First-principles data

| Crystal | Symmetry | System | Functional | Remark | Result | lab value |
|---|---|---|---|---|---|---|
| ScSi2 | I4/mmm | - | DFT (LDA) | - | mean density of states in a window of roughly ±0.2 eV centred on EF 0.971 states/eV per atom; mean Fermi speed 4.102 10⁵ m/s; relative total energy (Cmcm phase taken as zero) 252.8 meV per atom | - |
| wurtzite HgS | - | - | rev-vdW-DF2 | - | bulk elastic modulus 54 GPa | HgS (P3221): bulk modulus = 19.4 GPa (powder, high-pressure X-ray diffraction to 20 GPa) |
| cubic Xe | Fm-3m | - | DFT (LDA) | - | bulk elastic modulus 7 GPa | Xe (solid, Fm-3m): bulk modulus = 3.65 GPa (0 K, from data up to 2 GPa, piston displacement) |
| B1 CdSe | - | under +3.6% shear between [110] and [001] | rSCAN | doubtful: the average over energy may be far from the value at the Fermi level itself, and can even change the other way | mean density of states in a window of roughly ±0.2 eV centred on EF 0.157 states/eV per atom | - |
| orthorhombic Sc3MgO | Cmmm | - | revTPSS | doubtful: it includes the strain energy of another functional's geometry | relative total energy (Pm-3m phase taken as zero) 17.34 meV per atom | - |
| tetragonal Ta5V2 | I4/mmm | - | MACE-MPA-0 (machine-learned potential) | - | lowest zone-center optical phonon frequency (negative if imaginary) 35.24 cm-1 | - |
| CoPt5Zn4 | P4/mmm | +1% biaxial strain in the (001) plane, other dimensions held | DFT-HSE06 | - | calculated electronic band gap 0.00 eV | - |
| rhombohedral Al2In5N3As4 | R3m | - | PET-OMAD-S (machine-learned potential) | - | elastic constant C44 27.14 GPa; Voigt-Reuss-Hill Poisson ratio ν_VRH 0.323; empirical-model Hv 4.694 GPa; longitudinal sound speed in the polycrystalline material 4.636 km/s; transverse sound velocity vt of the polycrystalline aggregate 2.371 km/s; elastic Debye temperature θD 287.5 K | - |
| cubic NbSrO3 | - | -0.8% (111) biaxial strain | DFT (LDA) | - | mean density of states in a window of roughly ±0.2 eV centred on EF 0.235 states/eV per atom | - |
| orthorhombic Mn2STe | Pmc21 | - | MACE-MPA-0 (machine-learned potential) | - | V/N 27.4 Å³/atom | - |
| trigonal Cu2PdTe6 | P-31m | +1.5% (0001) biaxial strain | PBEsol+DMFT | - | calculated electronic band gap 0.00 eV | - |
| C10H6B2F4N4 | C2/m | at 6 GPa | HSE06+D3(BJ) | - | lowest zone-center optical phonon frequency (negative if imaginary) 103.2 cm-1 | - |
| La4As2SbBi | P2/m | -2.4% uniaxial strain along [100] | DFT-HSE06 | - | calculated electronic band gap 0.00 eV | - |
| Mg2SeTe | Cm | P3m1 order | DFT-PBEsol | - | calculated electronic band gap 1.70 eV | - |
| trigonal RuNiAl3 | P3m1 | - | DFT-HSE06 | - | bulk elastic modulus 148 GPa | - |
| La3Pd2O7 | I4/mmm | - | r²SCAN+rVV10 | - | V/N 13.7 Å³/atom | - |